Calculated properties

## MnFe6Al5, (010) film, about 12 Å thick ({110} on the underlying cubic axes), with Sn for the outermost Al
DFT-LDA results
mean density of states in a window of roughly ±0.2 eV centred on EF: 1.052 states/eV per atom
degree of spin polarisation around EF: -19.50 %
largest atomic spin magnetic moment: 1.670 Bohr magnetons

## La3Au2Ag3(10-10) slab (No. 189), 19.3 Å thick layer
r2SCAN+SOC results
E_vac − EF: 3.07 eV

## HgSe, neutral Hg vacancy in a sheet, 32-atom cell
HSE03 results
computed largest energy gap near the Fermi level: 1.863 eV
computed gap between the highest occupied and lowest unoccupied levels: 1.863 eV

## chalcopyrite CuAlS2 (No. 122)
r2SCAN+D3(BJ)-ATM results
computed largest energy gap near the Fermi level: 2.272 eV
computed gap between the highest occupied and lowest unoccupied levels: 2.272 eV
expt.: band gap 3.5 eV (optical absorption and thermoreflectance)

## NiPS (No. 29)
DFT (PBEsol) results
wavenumber of the lowest-lying optical phonon at the Brillouin zone centre (negative if imaginary): 145.4 cm⁻¹

## HfAg3(100) slab (No. 129), 9.6 Å thick layer
SG4 results
remark: doubtful: it includes the strain energy of another functional's geometry
surface energy: 1.56 J m⁻²

## Ag3Sc2AlO6 (No. 12)
DFT (PBEsol) results
longitudinal sound velocity vl (polycrystalline): 5.949 km s⁻¹
transverse elastic wave velocity in the polycrystal: 2.809 km s⁻¹
Debye temperature ΘD from the average sound velocity: 403.9 K

## In2Po5 (No. 12), free-standing 2D crystal, 1 monolayer
rVV10 results
computed minimum vertical band gap: 0.785 eV

## ordered Mg0.5Zn0.5Se (No. 122)
r2SCAN meta-GGA results
direction-averaged hole mass mh (harmonic mean): 0.419 mₑ

## ordered SnHf0.25Zr0.75S3 (No. 6)
HSE06 hybrid DFT results
remark: doubtful: it includes the strain energy of another functional's geometry
mixing energy relative to SnZrS3 and SnHfS3 in the Pnma structure: 0.155 meV per atom

## Ba3Ir4In4 (No. 121), neutral Ir on the In site, 33-atom host supercell, chemical potentials taken from the elemental phases
r2SCAN meta-GGA results
energy of formation: 1.01 eV

## Sc4Pt2AuAg (No. 166), neutral Pt-site vacancy, 32-atom host supercell, chemical potentials taken from the elemental phases
SevenNet-0 (machine-learned potential) results
energy of formation: 2.55 eV

## LaScAl2 (P4/mmm), (110) surface, 12.5 Å film
MGGAC results
computed energy band gap: 0.00 eV

## Rb2VF4 (No. 139), neutral F-site vacancy (next to 1 V), supercell of 28 atoms
DD-PBE0 results
computed largest energy gap near the Fermi level: 3.188 eV
computed gap between the highest occupied and lowest unoccupied levels: 3.188 eV
cell spin magnetic moment: 1 Bohr magnetons
largest atomic spin magnetic moment: 2.532 Bohr magnetons

## ordered In2.5Al0.5N2As (No. 156), neutral As-site vacancy (next to 4 In), 36-atom host supercell, chemical potentials taken from the elemental phases
r2SCAN meta-GGA results
energy of formation: -0.88 eV

## MgNiO3 (No. 62)
HSEsol results
computed minimum vertical band gap: 1.179 eV

## stannite Cu2ZnGeTe4
HSE06 hybrid DFT results
remark: doubtful
computed largest energy gap near the Fermi level: 0.402 eV

## BaIrGe (P4/nmm), (100) surface, 8.4 Å film
r2SCAN meta-GGA results
average nearest-neighbor distance: 2.663 angstrom
z_max − z_min of the slab's atomic positions: 7.392 angstrom
shortest interatomic contact: 2.418 angstrom

## Cs2Ag2HfSe4 (No. 21), Ti substituting for Hf, 1 out of 4
PET-OMat-S (machine-learned potential) results
substitution energy E_sub: 0.46 eV

## Ni3Au2CuSn6(10-10) slab (No. 164), 3.5 Å thick layer
r2SCAN meta-GGA results
computed energy band gap: 0.00 eV

## Zr3N2 (R3m)
r2SCAN meta-GGA results
volume per atom: 14.6 Å³/atom

## rock-salt ScN (No. 225), Rh substituting for Sc, 1 out of 27
HSE06 hybrid DFT results
computed largest energy gap near the Fermi level: 1.263 eV
computed gap between the highest occupied and lowest unoccupied levels: 1.263 eV
expt.: undoped ScN (Fm-3m): band gap 0.9 eV

## Ga8N5P3 (P3m1), Se substituting for N (site 1 of 5), 1 in 15
DFT-LDA results
remark: doubtful: it includes the strain energy of another functional's geometry
substitution energy E_sub: 1.11 eV

## BaSi7P10 (P1), Ge substituting for P (site 3 of 10), 1 in 20
HSE06 hybrid DFT results
computed largest energy gap near the Fermi level: 0.773 eV
computed gap between the highest occupied and lowest unoccupied levels: 0.773 eV
cell spin magnetic moment: 1 Bohr magnetons
largest atomic spin magnetic moment: 0.292 Bohr magnetons